Task: estimate the r2SCAN result for CsCl-type KH (under biaxial strain of -2.4% in the (001) plane).
Answer: V/N 18.1 A^3/atom
In experiments on unstrained KH (Fm-3m), the volume is 23.15 Å³/atom (diffraction).

Q: What does vdW-DF-cx give for SnCdAgCuS4 [I-4]?
A: The V/N is 22.7 A^3/atom.

Q: What does rVV10 give for Sn2PtPdS8 [P-1] (remark: doubtful: it relaxed to a cell whose proportions differ from the given one's by over 8%)?
A: The V/N is 21.4 A^3/atom.

Task: estimate the r2SCAN+SOC result for NbTaCN [R3m].
Answer: V/N 11.0 A^3/atom

Task: estimate the HSE06 result for TlSbF6 [R-3].
Answer: V/N 18.1 A^3/atom

Task: estimate the AM05 result for SnAu2Ba2As [P-6m2].
Answer: V/N 28.9 A^3/atom

Q: What does SevenNet-l3i5 (machine-learned potential) give for Ni2Cu3 [C2/m]?
A: The V/N is 11.2 A^3/atom.

Q: What does LDA give for LaCuNiP2 [I-4m2]?
A: The V/N is 15.5 A^3/atom.

Task: estimate the mBEEF result for Co2LiSi [Fm-3m].
Answer: V/N 9.7 A^3/atom

Q: What does PBEsol give for Al2ZrZn3Ir6 [Immm] (under biaxial strain of +1.5% in the (100) plane)?
A: The V/N is 14.3 A^3/atom.

Task: estimate the PBEsol+D3(BJ) result for CdLi2Cl2Br2 [Cmmm].
Answer: V/N 20.8 A^3/atom

Q: What does MACE-MPA-0 (machine-learned potential) give for RbScO2 [P63/mmc]?
A: The V/N is 16.9 A^3/atom.
Measurements on RbScO2 (P63/mmc) find a volume of 14.63 Å³/atom (diffraction).

Task: estimate the PET-MAD-S 1.6 (machine-learned potential) result for PbFBr [P4/nmm].
Answer: V/N 22.5 A^3/atom
Measurements on it find a volume of 22.10 Å³/atom (diffraction).

Task: estimate the r2SCAN result for MgS [P42/mnm].
Answer: V/N 23.5 A^3/atom
Measurements on MgS (Fm-3m) find a volume of 17.61 Å³/atom (diffraction).

Q: What does LDA give for ordered Mg0.5Zn0.5Pt [P4/mmm]?
A: The V/N is 14.1 A^3/atom.

Task: estimate the HSE06 result for ZrNiCuIn [F-43m].
Answer: V/N 15.9 A^3/atom

Q: What does HSE06 give for Nb2CuCS2 [P3m1]?
A: The V/N is 14.6 A^3/atom.

Q: What does rVV10 give for rock-salt CdS (under biaxial strain of +0.5% in the (110) plane)?
A: The V/N is 21.2 A^3/atom.
In the lab, unstrained CdS (F-43m) shows a volume of 24.81 Å³/atom (diffraction).

Q: What does r2SCAN+SOC give for Zn2Be2TeSe3 [Pm] (under biaxial strain of -2% in the (100) plane)?
A: The V/N is 20.6 A^3/atom.

Task: estimate the LDA result for Ca6Se5 [C2/m].
Answer: V/N 26.4 A^3/atom

Q: What does PBEsol give for chalcopyrite Ga0.5Al0.5N (under biaxial strain of +0.8% in the (100) plane)?
A: The V/N is 11.0 A^3/atom.

Task: estimate the LC-ωPBE result for Li2HgGeS2Te2 [C2].
Answer: V/N 24.7 A^3/atom

Q: What does HSE06 give for W5Ta3 [P4/mmm]?
A: The V/N is 16.5 A^3/atom.

Q: What does r2SCAN+D3(BJ) give for GaInZn3Se6 [R3m]?
A: The V/N is 23.6 A^3/atom.